DFT results

Within SCAN, CoPdNiSi$_6$ in Imm2, No. 44 (+1.6% uniaxial strain along [010], other dimensions held) is found to have a calculated E$_g$ of 0.00 eV.

WMoS$_3$Se in Cm, No. 8 was studied in PBE+D3(BJ) (remark: doubtful), where its average electron effective mass equals 0.64 m₀.

perovskite InCrO$_3$ was studied in r2SCAN (remark: not the ground state; doubtful: it includes the strain energy of another functional's geometry), where its enthalpy of formation equals -2.09 eV per atom.

NiPt in R$\bar{3}$m, No. 166 was studied in r2SCAN, where its total magnetic moment per atom equals 0.55 μ_B/atom. As measured, Ni0.5Pt0.5 (alloy, Fm-3m) has a saturation moment per atom of 0.22 μB (average moment per atom).

HfSSe in P3m1, No. 156 (-1% biaxial strain in the (0001) plane) was studied in PBE+D3(BJ), where its strain along the (0001) plane normal equals 0.377 %.

SnMoSSe$_3$ in P3m1, No. 156 was studied in LDA, where its cell volume per atom equals 20.8 Å³/atom.

AuInFe$_4$Se$_8$ in F$\bar{4}$3m, No. 216 was studied in r2SCAN, where its average DOS within approximately ±0.4 eV of the Fermi level equals 0.556 states/eV per atom, its spin polarization ratio near the Fermi energy equals -6.61 % and its largest local spin magnetic moment μ$_{spin}$ equals 2.089 Bohr magnetons.

Ga4AlAs5 in I-4m2 (on the lattice of Ga4AlP5) was studied in PBE (remark: without LO-TO splitting), where its ω$_{max}$(Γ) equals 417 cm⁻¹.

gamma′-TiCo$_3$ was studied in PET-OMat-S (machine-learned potential), where its lowest optical phonon frequency at Γ (imaginary shown as negative) equals 191.0 cm⁻¹.

CrFeO$_3$ in R3c, No. 161 (+2% biaxial strain in the (0001) plane) was studied in LDA+U, where its largest local spin magnetic moment μ$_{spin}$ equals 4.118 Bohr magnetons.

Within optB88-vdW, Hf$_4$ZrSe$_{10}$ in P$\bar{3}$m1, No. 164 (remark: doubtful: the gap is so narrow that the bands may be inverted) is found to have a harmonic mean of the directional hole effective masses of 0.388 m₀.

K$_3$LaCl$_6$ in Fm$\bar{3}$m, No. 225 was studied in SevenNet-0 (machine-learned potential), where its cell volume per atom equals 38.0 Å³/atom.

SrH$_2$ in Fm$\bar{3}$m, No. 225 was studied in r2SCAN, where its enthalpy of formation equals -0.63 eV per atom. When SrH2 (Pnma) is measured, the formation enthalpy is -180.3 kJ/mol (298 K).

CsCl-type LaAg in Pm-3m was studied in PET-OMAD-S (machine-learned potential), where its enthalpy of formation equals -0.34 eV per atom.

Hf$_2$ZrGeO$_8$ in Pmm2, No. 25 was studied in PBE, where its enthalpy of formation equals -2.89 eV per atom.

Within LDA, beta-SiC is found to have an arithmetic mean of the Voigt and Reuss shear moduli of 192.2 GPa, a VRH-averaged elastic modulus E of 451.0 GPa, a c$_{11}$ of 403.0 GPa, a c$_{12}$ of 143.8 GPa and a c$_{44}$ of 250.3 GPa. In the lab, it shows a shear modulus of 192 GPa (zinc blende (3C, beta), quoted earlier experiment), a Young's modulus of 480 GPa (β, single crystal, whisker), a C11 of 395 GPa, a C12 of 142 GPa (zinc blende (3C, beta), quoted earlier experiment) and a C44 of 236 GPa.

Within PBE, Mn$_3$AlC in Pm$\bar{3}$m, No. 221 (at 2.5 GPa) is found to have an average DOS within approximately ±0.2 eV of the Fermi level of 0.754 states/eV per atom, a spin polarization ratio near the Fermi energy of -41.56 % and a largest local spin magnetic moment μ$_{spin}$ of 1.210 Bohr magnetons. As measured, Mn3AlC (perovskite type, Pm-3m) at ambient pressure has an ordered moment of 1.25 μB (for Mn).

SnF$_2$Br$_2$ in Cmmm, No. 65 (+2.4% biaxial strain in the (010) plane, other dimensions held) was studied in r2SCAN+D3(BJ), where its ⟨d$_{NN}$⟩ equals 2.257 Å, its shortest Sn–neighbor distance in the first coordination shell equals 2.137 Å and its first-shell Sn bond distance (max.) equals 2.139 Å.

Within GLLB-SC, ZrPtS4 in P-3m1 is found to have a harmonic mean of the directional hole effective masses of 0.901 m₀.

Within PBEsol, SiGe in Pm, No. 6 (-3% uniaxial strain along [001], other dimensions held) is found to have a lowest optical phonon frequency at Γ (imaginary shown as negative) of 56.75 cm⁻¹.

Si2N2O in Cmc21 (+2% uniaxial strain along [001], other dimensions held) was studied in HSE06@PBE, where its calculated E$_g$^dir equals 6.315 eV.

CaMg2Fe2O5 in Cm was studied in r2SCAN, where its largest local spin magnetic moment μ$_{spin}$ equals 3.590 Bohr magnetons.

Sr$_2$ZrRuO$_6$ in P4/mbm, No. 127 was studied in PBE, where its enthalpy of formation equals -2.55 eV per atom.

Within PBE+D3, CaHBr in P4/nmm (+2% biaxial strain in the (001) plane) is found to have a lowest optical phonon frequency at Γ (imaginary shown as negative) of 79.75 cm⁻¹.

Mn2PdCdSb2 in Pm was studied in PBEsol (remark: doubtful: the cells may differ in a second way, such as a distortion that only some of them made, so their differences needn't come from the stated change), where its mean distance between the palladium site and the 8 closest atoms equals 2.735 Å.

Nb$_2$S$_2$TeSe in R3m, No. 160 (-0.75% biaxial strain in the (0001) plane) was studied in PBE+D3(BJ), where its strain along the (0001) plane normal equals 0.166 %.

SrTaNO$_2$ in Ama2, No. 40 was studied in PBE (remark: doubtful: it includes the strain energy of another functional's geometry), where its energy per atom referenced to the I4/mcm structure equals -46.06 meV atom⁻¹.

Within r2SCAN+rVV10, a sheet of Cr2IBr5 (+1% biaxial strain in its plane) (remark: doubtful) is found to have a VBM depth below vacuum of 6.75 eV.

GaYBN$_3$ in P3m1, No. 156 was studied in SevenNet-l3i5 (machine-learned potential), where its enthalpy of formation equals -0.40 eV per atom.

Ta3Co3GeSi2 in P-6 was studied in LDA, where its cell volume per atom equals 13.0 Å³/atom.

FeB-type HfSi in Pnma, No. 62 (-2% uniaxial strain along [100]) was studied in r2SCAN, where its cell volume per atom equals 16.7 Å³/atom. In experiments on unstrained HfSi (Pnma), the volume is 16.97 Å³/atom (diffraction).

Within PBEsol, Ge$_3$P$_4$ in Fd$\bar{3}$m, No. 227 (remark: doubtful: it includes the strain energy of another functional's geometry) is found to have an enthalpy of formation of 0.23 eV per atom.